Simulation summary

Task: estimate the DFT-PBE result for Sn6AlNi6 (P6/mmm).
Answer: magnetic moment 0.00 μB per atom

Q: What does DFT-PBE give for Ni5Lu (P6/mmm) (+2.25% shear strain between [0001] and [11-20])?
A: The magnetic moment is 0.26 μB per atom.

Task: estimate the DFT (LDA) result for Pt2VSe6 (P-3m1).
Answer: magnetic moment 0.14 μB per atom

Experimentally, Ba2FeMoO6 (Fm-3m) has a saturation moment per atom of 0.37 μB (polycrystal, 8 K, SQUID magnetometry).
Q: What does DFT-PBEsol give for Ba2FeMoO6 (barium ferromolybdate) (P4/mmm) (P4/mmm order with 33% unlike pairs)?
A: The magnetic moment is 0.37 μB per atom.

Q: What does TPSS give for CoCs3Br5 (I4/mcm)?
A: The magnetic moment is 0.33 μB per atom.

Q: What does DFT-PBE give for AlTiSb2 (P-4m2)?
A: The magnetic moment is 0.24 μB per atom.

Task: estimate the AM05 result for Co7Ge4 (P-6m2) (+1.5% biaxial strain in the (0001) plane).
Answer: magnetic moment 0.25 μB per atom

Q: What does PBE+U give for rutile NiF2 (P42/mnm) (+1.2% biaxial strain in the (001) plane)?
A: The magnetic moment is 0.00 μB per atom.